Computed values

Within B3LYP+D3(BJ), Hf2O16SnTi4Zr in C2 is found to have a calculated bandgap of 4.65 eV.
N5Re18Se in P2 (middle impurity pair) was studied in PET-MAD-S 1.6 (machine-learned potential), where its pair interaction energy (negative = attractive) equals -0.532 eV.
A sheet of Hf3S4Se4Zr in Pm (1L nanosheet) was studied in PET-MAD-S 1.6+D3(BJ) (machine-learned potential), where its cleaving energy equals 0.33 J/m².
The (10-10) surface of Nb2CN in P-3m1 (7.8 Å film) was studied in LDA (VWN) (remark: doubtful: it includes the strain energy of another functional's geometry), where its E_surf equals 2.83 J/m².
Within HSE06@PBE, the (001) surface of rutile-type zirconia (4.8 Å thick film) is found to have a calculated smallest direct gap of 4.367 eV. Measurements on bulk ZrO2 (monoclinic, P21/c) find a smallest direct gap of 5.3 eV (electron energy loss spectroscopy).
Hg(Tl) in P4TlY3Zn in P-43m (sublattice concentration 1/4) was studied in DFT-PBE, where its unit cell dimension a equals 6.466 Å, its ⟨d⟩ from the doped site to its 4 NNs equals 2.997 Å and its relative change in mean atomic volume equals -0.987 %.
The (11-20) surface of CGa2O in R3m (8.2 Å thick film) was studied in DFT-PBE (remark: doubtful: it includes the strain energy of another functional's geometry), where its E_surf equals 1.14 J/m².
The (0001) surface of α-gallium oxide in R-3c (9.0 Å thick film) was studied in rSCAN, where its electron affinity equals 3.83 eV. In the lab, Ga2O3 (β) shows an electron affinity of 4 eV (bulk).